Calculated properties

crystal  symmetry  case  functional  remark  result  measured
PdIn2Si2  P-3m1  -  PET-OMAD-S (machine-learned potential)  -  shear modulus (Hill average) 14.90 GPa; Young's modulus (Hill average) 41.67 GPa; elastic constant C11 88.57 GPa; elastic constant C12 47.37 GPa; elastic constant C13 62.84 GPa; elastic constant C33 99.93 GPa  -
tetragonal LLTO (LaLiTi$_2$O$_6$)  -  -  MACE-MPA-0 (machine-learned potential)  -  shear modulus (Hill average) 87.00 GPa; Young's modulus (Hill average) 226.5 GPa; elastic constant C11 331.4 GPa; elastic constant C12 101.3 GPa; elastic constant C13 133.2 GPa; elastic constant C33 314.5 GPa  -
K2CaZnF6  P4/mmm  -  PET-MAD-S 1.6 (machine-learned potential)  -  shear modulus (Hill average) 28.41 GPa; Young's modulus (Hill average) 73.99 GPa; elastic constant C11 123.5 GPa; elastic constant C12 28.08 GPa; elastic constant C13 31.45 GPa; elastic constant C33 133.0 GPa  -
ordered Si$_{0.5}$Ge$_{0.5}$  #187  -  r2SCAN  -  shear modulus (Hill average) 60.22 GPa; Young's modulus (Hill average) 146.0 GPa; elastic constant C11 173.7 GPa; elastic constant C12 49.71 GPa; elastic constant C13 28.34 GPa  -
Ru$_2$Ir$_5$Co$_5$  #156  -  PET-OMat-S (machine-learned potential)  -  shear modulus (Hill average) 127.8 GPa; Young's modulus (Hill average) 326.0 GPa; elastic constant C11 450.5 GPa; elastic constant C12 148.9 GPa; elastic constant C13 137.0 GPa; elastic constant C33 427.8 GPa  -
LuLaCrGa$_6$  #216  -  PET-OMat-S (machine-learned potential)  -  shear modulus (Hill average) 16.30 GPa; Young's modulus (Hill average) 45.70 GPa; elastic constant C11 163.4 GPa; elastic constant C12 34.63 GPa; elastic constant C44 3.09 GPa  -
MnPtNi$_2$  #25  -  SevenNet-0 (machine-learned potential)  -  shear modulus (Hill average) 37.08 GPa; Young's modulus (Hill average) 102.5 GPa; Poisson's ratio (Hill average) 0.382; longitudinal speed of sound in a polycrystal 3.996 km/s; transverse speed of sound in a polycrystal 1.744 km/s; elastic Debye temperature 252.6 K  -
SnSi$_5$  #36  -  SevenNet-l3i5 (machine-learned potential)  -  shear modulus (Hill average) 26.94 GPa; Young's modulus (Hill average) 70.56 GPa; Poisson's ratio (Hill average) 0.310; Vickers hardness (empirical estimate) 4.068 GPa; longitudinal speed of sound in a polycrystal 5.738 km/s; transverse speed of sound in a polycrystal 3.013 km/s  -
pyrochlore lutetium pyrogermanate  -  -  PBEsol  -  shear modulus (Hill average) 123.6 GPa; Young's modulus (Hill average) 310.9 GPa; elastic constant C11 397.9 GPa; elastic constant C12 121.8 GPa; elastic constant C44 114.8 GPa  -
ordered BaZr$_{0.5}$Hf$_{0.5}$O$_3$  #225  -  PBEsol  -  shear modulus (Hill average) 104.0 GPa; Young's modulus (Hill average) 258.6 GPa; elastic constant C11 334.9 GPa; elastic constant C12 84.66 GPa; elastic constant C44 91.84 GPa  -
HfN (hafnium nitride)  #225  using the TiN cell parameters  PET-OMat-S (machine-learned potential)  -  shear modulus (Hill average) 193.8 GPa; Young's modulus (Hill average) 525.6 GPa; elastic constant C11 1295 GPa; elastic constant C12 266.8 GPa; elastic constant C44 86.75 GPa; Poisson's ratio (Hill average) 0.356  unstrained HfN (cubic, Fm-3m): shear modulus = 202 GPa, Poisson's ratio = 0.25; unstrained HfN (rock salt, Fm-3m): Young's modulus = 498 GPa (orientation average from single-crystal elastic constants)
Fe3Ni2  Fmmm  -  MACE-MPA-0 (machine-learned potential)  -  shear modulus (Hill average) 54.76 GPa; Young's modulus (Hill average) 149.8 GPa; Poisson's ratio (Hill average) 0.368; longitudinal speed of sound in a polycrystal 5.677 km/s; transverse speed of sound in a polycrystal 2.594 km/s; elastic Debye temperature 384.2 K  Fe0.60Ni0.40 (alloy, Fm-3m): shear modulus = 72 GPa (paramagnetic-state modulus)
In2GaSb3  Imm2  -  PET-OMat-S (machine-learned potential)  -  shear modulus (Hill average) 19.37 GPa; Young's modulus (Hill average) 49.58 GPa; Poisson's ratio (Hill average) 0.280; Vickers hardness (empirical estimate) 2.924 GPa; longitudinal speed of sound in a polycrystal 3.437 km/s; transverse speed of sound in a polycrystal 1.899 km/s  -
ordered In$_{0.8}$Al$_{0.2}$Sb  #160  -  PET-OMAD-S (machine-learned potential)  -  shear modulus (Hill average) 21.60 GPa; Young's modulus (Hill average) 55.35 GPa; elastic constant C11 72.74 GPa; elastic constant C12 25.07 GPa; elastic constant C13 24.73 GPa; elastic constant C33 85.65 GPa  -
pyrite-type osmium disulfide  #205  -  PET-MAD-S 1.6 (machine-learned potential)  -  shear modulus (Hill average) 135.4 GPa; Young's modulus (Hill average) 323.6 GPa; elastic constant C11 442.7 GPa; elastic constant C12 43.76 GPa; elastic constant C44 104.0 GPa; Poisson's ratio (Hill average) 0.195  -
zinc-blende HgSe  F-43m  -  PBE  -  shear modulus (Hill average) 13.71 GPa; Young's modulus (Hill average) 37.18 GPa; elastic constant C11 52.68 GPa; elastic constant C12 38.20 GPa; elastic constant C44 20.99 GPa; Poisson's ratio (Hill average) 0.356  shear modulus = 14.8 GPa (isotropic average of measured elastic constants), C11 = 69 GPa (0 K, 10 MHz ultrasonic pulse-echo), C12 = 51.05 GPa (0 K, 10 MHz ultrasonic pulse-echo), C44 = 22.7 GPa (ultrasonic wave velocities), Poisson's ratio = 0.361 (isotropic average of measured elastic constants)
CdNiTe2  Cm  -  PET-OMat-S (machine-learned potential)  -  shear modulus (Hill average) 7.45 GPa; Young's modulus (Hill average) 21.19 GPa; highest zone-centre vibration of the computed cell 194.8 cm⁻¹; Poisson's ratio (Hill average) 0.421; longitudinal speed of sound in a polycrystal 2.991 km/s; transverse speed of sound in a polycrystal 1.102 km/s  -
Zn2AsBr  P3m1  -  LDA  doubtful  shear modulus (Hill average) 5.61 GPa; Young's modulus (Hill average) 16.12 GPa; elastic constant C11 73.26 GPa; elastic constant C12 70.94 GPa; elastic constant C13 16.85 GPa; elastic constant C33 56.37 GPa  -
ordered Sn$_{0.125}$Si$_{0.875}$  #121  -  r2SCAN  -  shear modulus (Hill average) 60.77 GPa; Young's modulus (Hill average) 148.1 GPa; elastic constant C11 149.7 GPa; elastic constant C12 56.71 GPa; elastic constant C13 57.08 GPa  -
CsSnF$_3$ (cesium tin fluoride)  #221  -  LDA  -  shear modulus (Hill average) 17.76 GPa; Young's modulus (Hill average) 48.55 GPa; elastic constant C11 121.4 GPa; elastic constant C12 30.66 GPa; elastic constant C44 8.33 GPa  -
fcc ruthenium  -  -  GFN1-xTB (tight binding)  -  shear modulus (Hill average) 148.6 GPa; Young's modulus (Hill average) 362.1 GPa; energy relative to the hcp structure 30.79 meV/atom; Poisson's ratio (Hill average) 0.219; longitudinal speed of sound in a polycrystal 5.877 km/s; transverse speed of sound in a polycrystal 3.527 km/s  Ru (P63/mmc): Young's modulus = 430 GPa, longitudinal speed of sound = 6530 m/s; Ru (hcp, P63/mmc): Poisson's ratio = 0.25, transverse speed of sound = 3.74 km/s; Ru (hexagonal, P63/mmc): shear modulus = 170 GPa (293 K)
NbCu$_5$  #182  -  PET-MAD-S 1.6 (machine-learned potential)  -  shear modulus (Hill average) 51.05 GPa; Young's modulus (Hill average) 138.0 GPa; elastic constant C11 250.9 GPa; elastic constant C12 143.5 GPa; elastic constant C13 86.51 GPa; elastic constant C33 266.6 GPa  -
ScGaN2  R-3m  -  PBE  -  shear modulus (Hill average) 90.52 GPa; Young's modulus (Hill average) 236.1 GPa; elastic constant C11 396.3 GPa; elastic constant C12 127.2 GPa; elastic constant C13 89.93 GPa  -
Ba$_3$TaSn$_2$O$_9$  #123  -  SevenNet-0 (machine-learned potential)  -  shear modulus (Hill average) 74.84 GPa; Young's modulus (Hill average) 183.9 GPa; elastic constant C11 239.2 GPa; elastic constant C12 68.60 GPa; elastic constant C13 54.66 GPa; elastic constant C33 191.0 GPa  -
TiMo$_2$  #139  -  EAM (force field)  -  shear modulus (Hill average) 96.13 GPa; Young's modulus (Hill average) 248.8 GPa; elastic constant C11 329.6 GPa; elastic constant C12 146.4 GPa; elastic constant C13 144.0 GPa; elastic constant C33 289.4 GPa  -
HfNbO4  Pmn21  -  MACE-MPA-0 (machine-learned potential)  -  shear modulus (Hill average) 15.81 GPa; Young's modulus (Hill average) 44.73 GPa; Poisson's ratio (Hill average) 0.415; longitudinal speed of sound in a polycrystal 4.902 km/s; transverse speed of sound in a polycrystal 1.871 km/s; elastic Debye temperature 230.7 K  -
Ga$_3$PAs$_2$  #44  -  PBEsol  -  shear modulus (Hill average) 46.44 GPa; Young's modulus (Hill average) 115.3 GPa; Poisson's ratio (Hill average) 0.241; Vickers hardness (empirical estimate) 7.013 GPa; longitudinal speed of sound in a polycrystal 5.242 km/s  -
LaGdV2O8  I-4m2  -  MACE-MPA-0 (machine-learned potential)  -  shear modulus (Hill average) 38.56 GPa; Young's modulus (Hill average) 104.0 GPa; elastic constant C11 189.6 GPa; elastic constant C12 39.01 GPa; elastic constant C13 81.28 GPa; elastic constant C33 283.0 GPa  -
diamond cubic Si  Fd-3m  -  LDA  -  shear modulus (Hill average) 65.84 GPa; Young's modulus (Hill average) 161.0 GPa; elastic constant C11 164.0 GPa; elastic constant C12 63.12 GPa; elastic constant C44 78.71 GPa  shear modulus = 63.7 GPa (diamond cubic, 300 K, square root of c44(c11-c12)/2 from single-crystal constants), Young's modulus = 161 GPa (polycrystal), C11 = 165.8 GPa (cubic, 298 K), C12 = 64 GPa (cubic, single crystal, 298 K, adiabatic), C44 = 79.6 GPa (cubic, single crystal, 298 K)
LaBiAl$_2$O$_6$  #225  -  SevenNet-l3i5 (machine-learned potential)  -  shear modulus (Hill average) 107.0 GPa; Young's modulus (Hill average) 270.6 GPa; elastic constant C11 293.2 GPa; elastic constant C12 140.5 GPa; elastic constant C44 134.1 GPa; Poisson's ratio (Hill average) 0.264  -
KVOTe  Pmm2  -  SevenNet-0 (machine-learned potential)  doubtful: it relaxed to a cell whose proportions differ from the given one's by over 8%  shear modulus (Hill average) 6.75 GPa; Young's modulus (Hill average) 18.76 GPa; Poisson's ratio (Hill average) 0.389; longitudinal speed of sound in a polycrystal 3.269 km/s; transverse speed of sound in a polycrystal 1.394 km/s; elastic Debye temperature 154.7 K  -
CaSO4  Pmn21  -  SevenNet-l3i5 (machine-learned potential)  -  shear modulus (Hill average) 22.57 GPa; Young's modulus (Hill average) 56.19 GPa  CaSO4 (anhydrite, Cmcm): shear modulus = 29.3 GPa (298 K, Voigt-Reuss-Hill average), Young's modulus = 87 GPa